MS-PBEl predicts that tetragonal TiAuZn2 (P4/mmm) has a density of states within about 0.2 eV of the Fermi level of 0.797 states/eV per atom and a mean Fermi velocity of 4.079 10⁵ m/s. LAK predicts that trigonal Hf3ZrB2S2 (P3m1) has a density of states within about 0.2 eV of the Fermi level of 0.346 states/eV per atom. WC predicts that TiZn5Sb (P4/mmm) has a density of states within about 0.2 eV of the Fermi level of 0.546 states/eV per atom. OFR2 gives tetragonal ScAu2Zn (P4/mmm) a density of states within about 0.2 eV of the Fermi level of 0.402 states/eV per atom and a mean Fermi velocity of 7.305 10⁵ m/s. HSE06 hybrid DFT predicts that TiZn2Sb (I-4m2) has a density of states within about 0.2 eV of the Fermi level of 0.377 states/eV per atom and a mean Fermi velocity of 5.038 10⁵ m/s. SCAN predicts that cubic Pt2CuAs (Fm-3m) has a density of states within about 0.2 eV of the Fermi level of 0.613 states/eV per atom and a mean Fermi velocity of 5.381 10⁵ m/s. DFT (PBEsol) gives SrRuGe3 (I4mm) a density of states within about 0.2 eV of the Fermi level of 0.551 states/eV per atom, a Drude plasma energy (mean over directions) of 4.000 eV, a Drude plasma energy (in the basal plane) of 4.112 eV, a Drude plasma energy (along c) of 3.765 eV, a resistivity times mean free path, ρλ (mean over directions) of 15.75 10⁻¹⁶ Ω m² and a resistivity times mean free path, ρλ (in the basal plane) of 14.81 10⁻¹⁶ Ω m². r2SCAN+D3(BJ)+SOC predicts that trigonal NbReSSe3 (P3m1) has a density of states within about 0.2 eV of the Fermi level of 0.587 states/eV per atom, a largest spin moment on one atom of 0.568 μB and a largest orbital moment on one atom, in size of 0.143 μB. r2SCAN+SOC gives Pt (Fm-3m) (+0.5% biaxial strain in the (110) plane) a density of states within about 0.2 eV of the Fermi level of 1.586 states/eV per atom, a mean Fermi velocity of 4.101 10⁵ m/s, a Drude plasma energy (mean over directions) of 7.557 eV, a resistivity times mean free path, ρλ (mean over directions) of 4.361 10⁻¹⁶ Ω m², an energy relative to the unstrained cell of 0.622 meV/atom and a mean in-plane stress, positive in tension of 1.389 GPa. In experiments on unstrained Pt (Fm-3m), the plasma energy is 5.15 eV (Drude fit by eye to infrared optical constants). LDA (VWN) gives cubic RhPb2 (Fm-3m) a density of states within about 0.2 eV of the Fermi level of 0.518 states/eV per atom and a mean Fermi velocity of 7.275 10⁵ m/s. PBEsol+SOC predicts that L21 MnCo2Sn ((001) in-plane biaxial strain of -3%) has a density of states within about 0.2 eV of the Fermi level of 0.352 states/eV per atom, a largest spin moment on one atom of 3.128 μB and a largest orbital moment on one atom, in size of 0.032 μB. In the lab, unstrained MnCo2Sn (L2_1, Fm-3m) shows an ordered moment of 3.6 μB (for Mn). SG4 gives rhombohedral NiB4 (R-3m) ((0001) in-plane biaxial strain of +1%) a density of states within about 0.2 eV of the Fermi level of 0.176 states/eV per atom, an energy relative to the unstrained cell of 1.798 meV/atom and a mean in-plane stress, positive in tension of 4.127 GPa. DFT (PBEsol) gives trigonal W2VSi2C5 (P3m1) a density of states within about 0.2 eV of the Fermi level of 0.365 states/eV per atom. r2SCAN+SOC predicts that Y3AuAl3Ge2 (P-62m) has a density of states within about 0.2 eV of the Fermi level of 0.444 states/eV per atom. HISS+SOC gives tetragonal Zr2Co (I4/mcm) a density of states within about 0.2 eV of the Fermi level of 0.715 states/eV per atom. HSE06 hybrid DFT gives tetragonal Pd2InSn (P4/mmm) a density of states within about 0.2 eV of the Fermi level of 0.244 states/eV per atom, a shear modulus (Hill average) of 24.83 GPa, a Young's modulus (Hill average) of 69.64 GPa, an elastic constant C11 of 143.9 GPa, an elastic constant C12 of 111.9 GPa and an elastic constant C13 of 103.2 GPa. rSCAN predicts that Sr2ZrAlO6 (Fm-3m) has a density of states within about 0.2 eV of the Fermi level of 0.457 states/eV per atom. r2SCAN meta-GGA predicts that MnCuAl (P4/nmm) has a density of states within about 0.2 eV of the Fermi level of 0.624 states/eV per atom. SCAN gives tetragonal ZrPd6In (P4/mmm) a density of states within about 0.2 eV of the Fermi level of 0.317 states/eV per atom. MS-PBEl predicts that cubic MnCoNiZn (F-43m) has a density of states within about 0.2 eV of the Fermi level of 0.599 states/eV per atom, a mean Fermi velocity of 2.877 10⁵ m/s, a spin polarisation near the Fermi level of 9.45 % and a largest spin moment on one atom of 3.196 μB. HSE12s predicts that 1T-PdSe2 (at 20 gigapascals) has a density of states within about 0.2 eV of the Fermi level of 0.289 states/eV per atom and a mean Fermi velocity of 6.724 10⁵ m/s. vdW-DF-C09 gives tetragonal VNbWC3 (I4mm) (uniaxially strained by +1% along [100]) a density of states within about 0.2 eV of the Fermi level of 0.473 states/eV per atom. DFT-LDA gives orthorhombic Mg2ZnSi (Amm2) a density of states within about 0.2 eV of the Fermi level of 0.281 states/eV per atom and a mean Fermi velocity of 8.856 10⁵ m/s. DFT (PBEsol) gives tetragonal ZrAgGa2 (P4/mmm) ((001) plane strained biaxially by +3%, remaining dimensions unchanged) a density of states within about 0.2 eV of the Fermi level of 0.367 states/eV per atom, a mean Fermi velocity of 6.207 10⁵ m/s, an energy relative to the unstrained cell of 23.19 meV/atom and a mean in-plane stress, positive in tension of 6.646 GPa.